Calculated properties

formula	space group	case	theory	remark	result	observed
Sc2Ge	P-62m	-	DFT (r2SCAN)	-	largest local moment 0.61 μ_B; μ_0M_s 0.37 T; absolute spin polarisation at the Fermi level 69 %; energy by which FM order is favored over the best competing order 32 meV per magnetic atom	-
Be3(BO3)(CO3)(OH)	P1	-	hybrid DFT (HSE06)	-	atomic volume 8.9 Å3/atom	-
Nb2TaN5(100) slab	No. 36	-	DFT (r2SCAN)	-	surface energy per unit area 1.28 J/m2	-
Pt5CrNb	No. 38	-	DFT (r2SCAN)	-	largest local moment 3.04 μ_B; μ_0M_s 0.00 T; absolute spin polarisation at the Fermi level 2 %; energy by which FM order is favored over the best competing order -364 meV per magnetic atom	-
IrTh3O4H5	No. 123	no spin	r²SCAN+rVV10	-	atomic volume 11.2 Å3/atom	-
MnP	No. 62	-	DFT-PBEsol	-	crystallographic density Dx 6.41 g/cc; energy relative to the most stable decomposition products -97 meV per atom; N(EF) 0.86 per eV per atom	density = 5.706 g/cm³ (X-ray)
Mo5N4	No. 14	no spin	DFT (r2SCAN)	-	atomic volume 10.7 Å3/atom	-
TiHfCrO7	No. 13	-	r²SCAN+rVV10	-	enthalpy of formation -2.81 eV/atom	-
NbSnCoO6	No. 163	-	r²SCAN+U+rVV10	-	crystallographic density Dx 6.46 g/cc; energy relative to the most stable decomposition products 84 meV per atom	-
MnO2	No. 60	-	r²SCAN+U	-	largest local moment 2.51 μ_B; μ_0M_s 0.00 T; energy by which FM order is favored over the best competing order -13 meV per magnetic atom	MnO2 (rutile, P42/mnm): ordered moment = 2.34 μB (for Mn, neutron scattering)
Ni6Ir	I4/mmm	-	DFT (r2SCAN)	-	crystallographic density Dx 11.50 g/cc; energy relative to the most stable decomposition products 53 meV per atom; cohesive energy per atom 4.96 eV/atom; N(EF) 1.26 per eV per atom	-
NiCuNa2F6	No. 14	-	DFT (r2SCAN)	-	enthalpy of formation -2.44 eV/atom	-
Ba3PbTe4	Pm-3m	-	r²SCAN+rVV10	-	crystallographic density Dx 5.69 g/cc; energy relative to the most stable decomposition products 36 meV per atom; cohesive energy per atom 4.13 eV/atom	-
TcMnO3(01-12) slab	No. 161	-	r²SCAN+U	may be polar	surface energy per unit area 1.38 J/m2	-
Pt2MnAsF3	No. 2	-	r²SCAN+rVV10	-	atomic volume 16.1 Å3/atom	-
Si2Bi2Se	No. 11	-	r²SCAN+rVV10	-	atomic volume 27.9 Å3/atom	-
V2NiO6	No. 14	-	r²SCAN+U	-	enthalpy of formation -2.08 eV/atom	-
CuSi2O5	No. 12	-	r²SCAN+U+rVV10	-	crystallographic density Dx 2.88 g/cc; energy relative to the most stable decomposition products 67 meV per atom	-
Al2Cr	No. 63	-	DFT (r2SCAN)	-	atomic volume 14.8 Å3/atom	-
Be13Si2P6	I-43m	-	DFT (r2SCAN)	-	atomic volume 12.9 Å3/atom	-
Tc3TiMn4O12	No. 161	-	r²SCAN+U	-	shear modulus of elasticity 83 GPa; Young's modulus 219 GPa	-
InGe3N5	No. 4	-	DFT (r2SCAN)	-	enthalpy of formation -0.08 eV/atom	-
SnZn2Co(111) slab	No. 136	no spin	DFT-PBEsol	-	surface energy per unit area 1.18 J/m2	-
LiGaGeSe4	I-4	-	HSEsol	-	calculated band gap 2.84 eV	-